When ordered ZnSe0.5Te0.5 (space group Pmc2_1) is calculated with optB88-vdW, the computed band gap is 0.86 eV. When ZnSe0.5Te0.5 (alloy, F-43m) is measured, the band gap is 2.3 eV.
We ran PBE on double perovskite YNaCs2Br6 and found that its volume is 36.4 Å³/atom. As measured, YNaCs2Br6 (Fm-3m) has a volume of 36.12 Å³/atom (diffraction).
We ran PBEsol on Mo6O (space group P-31m) (on the lattice of Ti6O) and found that its density of states within about 0.2 eV of the Fermi level is 0.905 states/eV per atom.
When PbAuNd (space group P6_3mc) is calculated with PBEsol, the energy of formation is -0.65 eV/atom.
When Li2VP2O8 (space group Cc) is calculated with PBE+U, the net moment is 0.08 μB/atom.
When InGaNAs (space group R3m) is calculated with PBE, the lowest optical phonon at the zone centre (negative if imaginary) is 71.83 cm⁻¹.
When L11 CuNi is calculated with PBE (remark: doubtful), the density of states within about 0.2 eV of the Fermi level is 0.880 states/eV per atom and the spin polarisation near the Fermi level is -29.73 %.
We ran r²SCAN+rVV10 on Mo4S3Te5 (space group Cm) (-2.4% uniaxial strain along [010]) and found that its mean electron mass is 0.60 m_e.
When calcium nitride chloride (space group P-3m1) is calculated with SevenNet-0+D3(BJ) (machine-learned potential), the bulk modulus is 60 GPa.
We ran PBEsol on ZnAl2SnN4 (space group Pm) and found that its volume is 11.9 Å³/atom.
We ran PBEsol+SOC on Ta2Nb (space group P-3m1) (constrained to the NbMo2 lattice) and found that its computed band gap is 0.00 eV.
When ZnHgCuO3 (space group Cm) (under 8 GPa pressure) is calculated with RPBE, the density of states within about 0.2 eV of the Fermi level is 0.283 states/eV per atom.
When NaCl-type magnesium selenide (ε = +1.5% along [110], all other strain components zero) is calculated with PET-OMat-S+D3(BJ) (machine-learned potential), the energy relative to the unstrained cell is 1.693 meV/atom and the uniaxial stress, positive in tension is 1.806 GPa.
We ran PET-OMat-S (machine-learned potential) on HfWTi3C5 (space group R3m) (-1.5% biaxial strain in the (0001) plane) and found that its energy relative to the unstrained cell is 8.392 meV/atom and its mean in-plane stress, positive in tension is -8.447 GPa.
We ran PBE on Mg3S2Se (space group Immm) and found that its computed smallest direct gap is 2.016 eV.
When NbPb2LaO6 (space group Pmm2) is calculated with SevenNet-l3i5 (machine-learned potential) (remark: without LO-TO splitting), the top optical phonon is 832 cm-1.
We ran r2SCAN on A15 Ta3Ge (space group Pm-3n) and found that its bulk modulus is 201 GPa.
We ran PET-OMat-S (machine-learned potential) on α-bismuth iron oxide ((0001) biaxial strain, ε = -4.5%) (remark: not the ground state) and found that its volume is 12.3 Å³/atom. Experiment gives unstrained BiFeO3 (R3c) a volume of 12.36 Å³/atom (296 K, diffraction).
We ran MACE-MPA-0 (machine-learned potential) on NbSi4C3Ge2 (space group P3m1) and found that its lowest optical phonon at the zone centre (negative if imaginary) is 25.57 cm⁻¹.
When Rb2PtI6 (space group Fm-3m) (+3% biaxial strain in the (001) plane) is calculated with r2SCAN, the energy relative to the unstrained cell is 2.816 meV/atom and the mean in-plane stress, positive in tension is 0.328 GPa.
When t-zirconium(IV) oxide ((001) biaxial strain, ε = -3%) is calculated with PBE, the lowest optical phonon at the zone centre (negative if imaginary) is 123.2 cm⁻¹, the mean electronic relative permittivity is 5.453, the long-wavelength refractive index (mean over directions) is 2.335 and the birefringence (extraordinary less ordinary index) is -0.088. Experiment gives ZrO2 (tetragonal, P42/nmc) a refractive index of 2.05 (film, visible region, approximate). Experiment gives unstrained ZrO2 (baddeleyite, P21/c) a size of the birefringence of 0.07 (single crystal, at 589 nm). Experiment gives unstrained ZrO2 (tetragonal, P42/nmc) an electronic permittivity of 4.9 (orientation average).
When Ag3Rb5 (space group P3m1) is calculated with PBE, the density is 2.619 g/cm³, the mean distance to the nearest neighbour is 3.524 Å, the lattice constant a is 4.867 Å, the lattice constant c is 23.20 Å and the mean distance from the Rb site to its first shell of neighbours is 4.283 Å.
When RuMo2 (space group I4/mmm) is calculated with MACE-MPA-0 (machine-learned potential), the energy of formation is 0.11 eV/atom.
We ran PBEsol on BiNa2PO6 (space group R-3) (remark: doubtful) and found that its mean electron mass is 1.32 m_e.
We ran PBE on ordered Zr0.25Ti0.75N (space group Cmmm) (uniaxial strain ε = +2% along [100]) and found that its volume is 10.4 Å³/atom.
We ran PBEsol on AuCu2Cl3 (space group P-3m1) (remark: doubtful) and found that its density of states within about 0.2 eV of the Fermi level is 0.203 states/eV per atom.
We ran rVV10 on PtWS2Se2 (space group C2/m) (under 2 GPa pressure) and found that its volume is 20.4 Å³/atom.
When CsCl-type RhZr is calculated with WC, the density of states within about 0.2 eV of the Fermi level is 0.928 states/eV per atom and the mean Fermi velocity is 5.553 10⁵ m/s.
When a two-dimensional crystal of TiSSe is calculated with LDA, the work function is 5.63 eV.
When PbSn2Si (space group Pmm2) is calculated with PET-OMat-S (machine-learned potential) (remark: without LO-TO splitting), the top optical phonon is 289 cm-1.
When NiAs-type chromium(II) telluride (space group P6_3/mmc) ((11-20)-plane biaxial strain: +2.4%, cell clamped out of plane) is calculated with BLYP, the density of states within about 0.2 eV of the Fermi level is 0.704 states/eV per atom, the spin polarisation near the Fermi level is 35.35 % and the largest spin moment on one atom is 3.436 μB. In experiments on unstrained CrTe (NiAs type, P63/mmc), the ordered moment is 2.45 μB (for Cr).
When Ni5CuFe2 (space group Pmmm) ((001) biaxial strain, ε = +0.5%) is calculated with MACE-MPA-0 (machine-learned potential), the energy relative to the unstrained cell is 0.456 meV/atom and the mean in-plane stress, positive in tension is 1.269 GPa.